{"formula": "GeCSi6", "sg": "R3", "xc": "GFN1-xTB (tight binding)", "volume [Å³ per atom]": 17.6}
{"formula": "trigonal TaSi3C2Ge2", "sg": "P3m1", "xc": "PBEsol", "volume [Å³ per atom]": 15.5}
{"formula": "monoclinic Bi2Sb2SeTe5", "sg": "C2/m", "xc": "PET-MAD-S 1.6+D3(BJ) (machine-learned potential)", "volume [Å³ per atom]": 33.0}
{"formula": "cubic NaH", "sg": "Fm-3m", "lab value": "volume = 14.53 Å³/atom (diffraction)", "xc": "PBE", "volume [Å³ per atom]": 14.2}
{"formula": "orthorhombic ZrHfPbBaO6", "sg": "Pmmm", "xc": "MACE-MPA-0 (machine-learned potential)", "volume [Å³ per atom]": 14.9}
{"formula": "monoclinic MoZrHf2C4", "sg": "C2/m", "xc": "PET-OMat-S (machine-learned potential)", "volume [Å³ per atom]": 12.0}
{"formula": "InAl2GaO6", "sg": "R3", "xc": "PBEsol", "volume [Å³ per atom]": 9.7}
{"formula": "Na3AlP2", "sg": "Ibam", "lab value": "volume = 22.63 Å³/atom (diffraction)", "xc": "PBEsol", "volume [Å³ per atom]": 22.3}
{"formula": "monoclinic Ge", "sg": "C2/m", "lab value": "Ge (Fd-3m): volume = 22.64 Å³/atom (298 K, diffraction)", "xc": "Tersoff (force field)", "volume [Å³ per atom]": 24.0}
{"formula": "In3Al2NAs4", "sg": "R3m", "xc": "PET-OMAD-S (machine-learned potential)", "volume [Å³ per atom]": 23.3}
{"formula": "monoclinic CSi5", "sg": "C2/m", "xc": "LDA", "volume [Å³ per atom]": 15.8}
{"formula": "monoclinic NbAl3Hf2C6", "sg": "C2", "xc": "PBE", "volume [Å³ per atom]": 11.1}
{"formula": "monoclinic Re4S3Se2Te3", "sg": "Cm", "xc": "PBE+D3(BJ)", "volume [Å³ per atom]": 19.9}
{"formula": "Fe3Ni2", "sg": "Immm", "xc": "PBE", "volume [Å³ per atom]": 11.5}
{"formula": "HfZr3N4", "sg": "Cmmm", "xc": "PET-MAD-S 1.6 (machine-learned potential)", "volume [Å³ per atom]": 12.0}
{"formula": "rhombohedral Sb2Se3", "lab value": "Sb2Se3 (Pnma): volume = 27.09 Å³/atom (diffraction)", "xc": "MACE-MPA-0+D3(BJ) (machine-learned potential)", "volume [Å³ per atom]": 26.1}